Calculations on a gallium dopant on a silicon site in orthorhombic MgCu2SiS2Se2 [Fmm2] (substituted fraction x = 1/4) with HSE (remark: doubtful: the run may have ended in a false, metastable or unconverged electronic or spin state) yield a theoretical widest gap near the Fermi level of 2.154 eV.
With HISS, we obtain for the neutral selenium vacancy (next to 1 Al and 2 In) in tetragonal AgIn4AlSe8 [P-42m] (28-atom simulation cell) a theoretical widest gap near the Fermi level of 1.595 eV and a theoretical gap between filled and empty levels of 1.595 eV.
With r²SCAN, we obtain for the neutral tellurium vacancy (site 2 of 2) in rhombohedral ordered ZnS0.25Se0.25Te0.5 [R3m] (32-atom simulation cell) a theoretical widest gap near the Fermi level of 0.695 eV and a theoretical gap between filled and empty levels of 0.695 eV.
Calculations on Cd substituting for Al in LuAlB2O6 [R-3] (1 in 4) with r²SCAN yield a theoretical widest gap near the Fermi level of 5.624 eV and a theoretical gap between filled and empty levels of 0.000 eV.
With r2SCAN+D3(BJ)-ATM, we obtain for a bismuth dopant on a calcium site in hexagonal Na3Ca3AlSb4 [P63mc] (substituted fraction x = 1/12) a theoretical widest gap near the Fermi level of 0.419 eV and a theoretical gap between filled and empty levels of 0.000 eV.
With evGW0@r2SCAN, we obtain for an iron dopant on a magnesium site in tetragonal Mg2CuAlSe4 [I-42m] (substituted fraction x = 1/8) a theoretical widest gap near the Fermi level of 1.292 eV and a theoretical gap between filled and empty levels of 1.292 eV.
With HSE, we obtain for tetragonal Sc2MoO6 [P42/mnm] a theoretical widest gap near the Fermi level of 3.075 eV and a theoretical gap between filled and empty levels of 3.075 eV.
With r2SCAN+rVV10, we obtain for the neutral oxygen vacancy (next to 1 Te) in rhombohedral Ba2La2NiTe2O12 [R-3] (38-atom simulation cell) a theoretical widest gap near the Fermi level of 1.442 eV and a theoretical gap between filled and empty levels of 1.442 eV.
Calculations on a sodium dopant on a tantalum site (3-fold site) in trigonal Ba5Ta4O15 [P-3m1] (substituted fraction x = 1/4) with GGA-PBEsol (remark: doubtful) yield a theoretical widest gap near the Fermi level of 1.813 eV. Measurements on undoped Ba5Ta4O15 (P-3m1) find a band gap of 4.5 eV (powder, diffuse reflectance).
With TASK, we obtain for the neutral antimony vacancy (2-fold site) in monoclinic ordered Cs0.5Rb0.5SbS2 [C2] (32-atom simulation cell) a theoretical widest gap near the Fermi level of 1.679 eV and a theoretical gap between filled and empty levels of 0.000 eV.
With DD-RSH-CAM, we obtain for neutral antisite selenium on the lead sublattice in tetragonal Li2PbGeSe4 [I-42m] (32-atom simulation cell) a theoretical widest gap near the Fermi level of 1.863 eV and a theoretical gap between filled and empty levels of 1.863 eV.
With r²SCAN, we obtain for a hafnium dopant on a vanadium site in scheelite-type ScVO4 [I41/a] (substituted fraction x = 1/10) a theoretical widest gap near the Fermi level of 2.624 eV and a theoretical gap between filled and empty levels of 0.000 eV. As measured, undoped ScVO4 (I41/amd) has an optical gap of 3.49 eV (77 K, lowest band of the luminescence excitation spectrum).